Simulation summary

- silver metasilicate (space group P212121), +1.6% strain applied along the [010] axis: DFT (r2SCAN) volume 13.5 Å³ per atom; vs experiment: unstrained Ag2SiO3 (P212121): volume 13.35 Å³/atom (diffraction)
- V2Hf3Se9Te (space group P3m1): r2SCAN+rVV10 volume 24.0 Å³ per atom
- Pd8Pt4TiZr3 (space group I4/mmm): PET-OMat-S (machine-learned potential) volume 16.1 Å³ per atom
- Al2MoTi3 (space group P4/mmm), at p = 8 GPa: DFT (r2SCAN) volume 15.2 Å³ per atom
- NaBrF2 (space group R-3m), -1.2% biaxial strain in the (0001) plane: DFT (r2SCAN) volume 17.6 Å³ per atom
- PdAuBaGe2 (space group I-4m2): DFT-PBEsol volume 21.5 Å³ per atom
- WNbTaHfC4 (space group Cm), -1.5% strain applied along the [001] axis: DFT (r2SCAN) volume 11.1 Å³ per atom
- Sn3Te4 (space group C2/m), at p = 4.5 GPa: PET-MAD-S 1.6 (machine-learned potential) volume 30.1 Å³ per atom
- ordered InSe0.5S0.5 (space group P21/m): PET-OMAD-S+D3(BJ) (machine-learned potential) volume 26.2 Å³ per atom
- Zn7Mn6 (space group R-3m): DFT (r2SCAN) (remark: not the ground state) volume 14.6 Å³ per atom
- IrMnSrAs2 (space group F222): SevenNet-l3i5 (machine-learned potential) volume 20.2 Å³ per atom
- NiCo3Ti2SiGe3 (space group P1), +2% strain applied along the [100] axis: DFT (r2SCAN) volume 13.6 Å³ per atom
- FeNiLa2Si4 (space group Amm2): N12 volume 17.1 Å³ per atom
- chalcopyrite zinc silicon phosphide (space group I-42d), (110)-plane biaxial strain: -0.8%: PET-OMat-S (machine-learned potential) volume 19.1 Å³ per atom
- Al2Cr3TaC2 (space group P3m1): SevenNet-l3i5 (machine-learned potential) volume 12.1 Å³ per atom
- AlCu5Co (space group I4mm): PET-OMat-S (machine-learned potential) volume 12.1 Å³ per atom